Computed values

SCAN run on rock salt silver chloride [Fm-3m, no. 225] (remark: without LO-TO splitting) finished: highest-frequency Γ mode without LO–TO splitting = 119 cm^-1 [experiment: highest zone-centre phonon = 119 cm⁻¹ (25 K, far-infrared reflection)]
SevenNet-0 (machine-learned potential) run on L21 MnFe2Ge (remark: not the ground state; without LO-TO splitting) finished: highest-frequency Γ mode without LO–TO splitting = 210 cm^-1
MACE-MPA-0+D3(BJ) (machine-learned potential) run on SrHgPBr [Pmm2, no. 25] finished: volume = 30.5 Å³ per atom
HSE06@PBE run on KH2PO3S [Cm], +3% biaxial strain in the (100) plane, other dimensions held finished: calculated electronic band gap = 5.77 eV